According to DFT-r2SCAN, Mn_V (site 1 of 3) in BaV₃O₈ (No. 11) (1 in 12) has a lattice constant a of 7.409 Å, a lattice constant b of 5.507 Å, a lattice constant c of 8.269 Å, a mean distance from the doped site to its 4 nearest neighbours of 1.793 Å and a change in volume per atom of -0.102 %.
According to r²SCAN+SOC, Zr_W (site 2 of 2) in W₂Mo₇Pt₃ (No. 6) (1 in 4) (remark: doubtful: it includes the strain energy of another functional's geometry) has a substitution energy of -0.62 eV.
According to MACE-MPA-0 (machine-learned potential), CaZnIn (No. 189) has a volume of 24.4 Å³/atom.
At the DFT-r2SCAN level, C_N (site 2 of 6) in HfZrTi₄N₆ (No. 156) (1 in 24) shows a lattice constant a of 3.084 Å, a lattice constant c of 15.04 Å, a mean distance from the doped site to its 6 nearest neighbours of 2.173 Å and a change in volume per atom of 0.309 %.
At the r²SCAN+D4 level, a (100)-oriented surface of ordered Mg₀.₂Cd₀.₄Hg₀.₄S (No. 119) (6.2 Å film) shows a surface energy of 0.53 J/m2.
At the DFT-PBEsol level, Hg substituting for Zn in Ba3Zn2Sn2 (C2/m) (1 in 8) shows a substitution energy of -0.68 eV.
At the DFT (LDA) level, a (100)-oriented surface of ordered In₀.₄Ga₀.₆P₀.₂As₀.₈ (No. 44) (8.2 Å film) (remark: doubtful: it includes the strain energy of another functional's geometry) shows a surface energy of 0.74 J/m2.
According to DFT-PBEsol, a neutral Ge vacancy (site 4 of 5) in Sn4SiGe5 (Cm) (30-atom cell) has a density of states within about 0.4 eV of the Fermi level of 0.228 states/eV per atom.
According to HISS, V_Y⁰ (16-fold site) in Y₃Fe₇Si₂ (No. 12) (36-atom cell) has a density of states within about 0.4 eV of the Fermi level of 0.342 states/eV per atom, a spin polarisation near the Fermi level of -20.43 %, a net spin moment of the cell of 45.97 μB and a largest spin moment on one atom of 3.075 μB.
According to TM, a 2D sheet of ThOHCl (No. 166) (2 layers) has an electron affinity of 3.93 eV.
At the BEEF-vdW level, the (10-10) surface of HfTiInN (P-3m1) (8.2 Å film) (remark: doubtful: it includes the strain energy of another functional's geometry) shows a surface energy of 2.08 J/m2.
According to HISS, a (112̄0)-oriented surface of VMoMnFeAl (No. 160) (4.1 Å film) has a work function of 4.61 eV.
According to DFT-PBEsol, Sr₆NiPt (No. 149) has a transverse speed of sound in a polycrystal of 1.732 km/s and an elastic Debye temperature of 168.0 K.
At the DFT-r2SCAN level, Rh₂Pt₉Au (No. 123) shows a lattice constant a of 3.930 Å and a lattice constant c of 11.85 Å.
According to SevenNet-l3i5+D3(BJ) (machine-learned potential), ordered BiInTe₁.₅S₁.₅ (No. 6) has a volume of 27.7 Å³/atom.
According to DFT-PBEsol, a (100)-oriented film of KNa₂VSe₄ (about 11 Å thick (on the ordered crystal's own axes)) has an ionization energy of 5.56 eV.
According to DD-RSH-CAM, FrIBrCl (No. 160) has a calculated widest gap near the Fermi level of 4.708 eV and a calculated gap between filled and empty levels of 4.708 eV.
According to r²SCAN+rVV10, Co_W (6-fold site) in W₂As₃ (No. 12) (1 in 12) has a density of states within about 0.4 eV of the Fermi level of 0.349 states/eV per atom.
At the r²SCAN+SOC level, V_Ba⁰ in BaAgSi (No. 71) (24-atom cell) shows a density of states within about 0.4 eV of the Fermi level of 0.552 states/eV per atom.
When undoped BiIO4 (Pca21) is measured, the band gap is 3.0 eV (powder, UV-vis diffuse reflectance). At the B3PW91 level, Se_O (site 2 of 4) in BiIO₄ (No. 29) (1 in 16) shows a calculated widest gap near the Fermi level of 3.183 eV and a calculated gap between filled and empty levels of 3.183 eV.
According to DFT (LDA), a 2D sheet of RhTeBr (No. 11) (1 layer) has an ionization energy of 6.00 eV.
At the r²SCAN+D3(BJ)-ATM level, a 2D sheet of GeBiTe₃ (No. 162) (1 layer) shows a hole mass (harmonic mean over directions) of 0.672 m_e.
At the PBEsol+SOC level, a (100)-oriented surface of tetragonal dichromium boride (5.1 Å film) (remark: doubtful) shows a largest orbital moment on one atom, in size of 0.019 μB.
According to DFT-r2SCAN, Al_Se⁰ (site 1 of 4) in GaAl₄Se₇ (No. 31) (24-atom cell) has a density of states within about 0.4 eV of the Fermi level of 0.128 states/eV per atom.
According to rev-vdW-DF2, Ta4Nb4Mo (I4/mmm) has a calculated band gap of 0.00 eV.
At the DFT-PBEsol level, a (100)-oriented surface of W₄Mn (No. 87) (3.4 Å film) shows a surface energy of 3.53 J/m2.
According to vdW-DF-C09, the (110) surface of RhCu4Al5 (P4/m) (4.6 Å film) has a density of states within about 0.2 eV of the Fermi level of 0.466 states/eV per atom.
According to DFT-PBEsol, Re substituting for Cu in CuBC4N4 (P-43m) (1 in 4) has a net spin moment of the cell of 2 μB and a largest spin moment on one atom of 0.466 μB.
When RhGe4 (P3121) is measured, a = 6.194, c = 7.803 Å (300 K, X-ray diffraction). According to DFT-r2SCAN, RhGe₄ (No. 152) has a lattice constant a of 6.217 Å and a lattice constant c of 7.829 Å.
According to optPBE-vdW, a (111)-oriented surface of Cs₂TaI₆ (No. 225) (13.1 Å film) has a work function of 3.99 eV.
According to DFT-PBEsol, YGaN₂ (No. 156) has a mean electron effective mass of 0.14 m_e.
At the vdW-DF2 level, Ti3Ru3Ni2Al2 (Amm2) shows a density of states within about 0.2 eV of the Fermi level of 0.740 states/eV per atom.